Computed values

When ZnTe (-2.4% uniaxial strain along [110]) is calculated with RS-DDH, the theoretical band gap is 1.96 eV. Measurements on unstrained ZnTe (F-43m) find a band gap of 2.39 eV (2 K).

When MoCu$_{4}$Al$_{3}$ in P4/mmm (on the lattice of MoRu4Al3) is calculated with HSE06, the theoretical band gap is 0.00 eV.

When Pb$_{4}$ZnS$_{3}$Se$_{2}$ in I4mm is calculated with optB88-vdW, the theoretical band gap is 0.38 eV.

We ran evGW@r2SCAN on Si$_{4}$Se$_{5}$SO$_{2}$ in C2 and found that its theoretical band gap is 4.69 eV.

When VSnSSe$_{3}$ in Cm is calculated with HSE06+D3(BJ), the theoretical band gap is 0.00 eV.

We ran MVS on Ir3Zn in P-6m2 (on the lattice of Co3Zn) and found that its theoretical band gap is 0.00 eV.

We ran HSE06 on TiTa$_{5}$ in P2/m and found that its theoretical band gap is 0.00 eV.

When Pd$_{2}$AuCu$_{2}$ in C2/m is calculated with BEEF-vdW, the theoretical band gap is 0.00 eV.